Computed values

crystal	space group	system	method	result	lab value
Ruddlesden-Popper Sr3Mo2O7	I4/mmm	(001) surface	r²SCAN	specific surface energy 0.84 J m⁻²	-
V5Cr	Cmmm	-	r²SCAN	modulus of rigidity 36 GPa; modulus of elasticity in tension 99 GPa	-
Fe1 Ga1 Rh2	I4/mmm, no. 139	-	r²SCAN	formation energy from the elements -0.55 eV/atom	-
Ca1 Li1 Sb1	F-43m, no. 216	-	r²SCAN	volumetric mass density 3.13 g/cc; E_compound − E_competing phases 114 meV per atom; cohesive energy (E_coh) 3.07 eV/atom	-
Au1 Pb4 Rb3 (010) surface	Pmmn, no. 59	-	r²SCAN	specific surface energy 0.21 J m⁻²	-
Rb2LiTlF6	Fm-3m	-	r²SCAN	B0 45 GPa	-
Zr2VC3	Immm	-	r²SCAN+Gutzwiller	quasiparticle mass renormalisation m*/m_DFT within the Gutzwiller approximation (GA) 1.06; γ per f.u. (Gutzwiller) 5.6 mJ/(mol K²); Gutzwiller rms local moment √⟨m_z²⟩ at the most magnetic site 1.67 μB	-
S4 Te2 Zr3	P3m1, no. 156	-	r²SCAN+rVV10	formation energy from the elements -1.54 eV/atom	-
rock-salt BaSe	Fm-3m	-	HSE06	calculated bandgap 2.81 eV	band gap 3.58 eV
Cs1 O8 P2 Ta1	C2/m, no. 12	-	HSE06	calculated Eg (direct) 5.21 eV	-
Cr1 Rh3	Pm-3m, no. 221	-	r²SCAN	formation energy from the elements -0.15 eV/atom	-
MgGeTeO6	P-31c	-	AFQMC on cohesion (with the RPA's size correction)	cohesive energy from auxiliary-field quantum Monte Carlo 4.538 eV/atom; proportion of the cohesion energy arising from correlation effects 49 %	-
Al1 C2 Nb4	P63/mmc, no. 194	-	derived from r²SCAN and from the RPA on formation and cohesion (on r²SCAN's orbitals)	RPA–DFT formation energy discrepancy 0.002 eV/atom	-
Rh2CuZn3	Cmmm	(100) surface	r²SCAN	electron work function 4.58 eV	-
Co1 Fe4 Th1 (11-21) surface	P-6m2, no. 187	-	r²SCAN	specific surface energy 1.99 J m⁻²	-
Ca3Mo2O7	Cmc21	-	HSE06	atomic volume 12.6 Å3/atom	-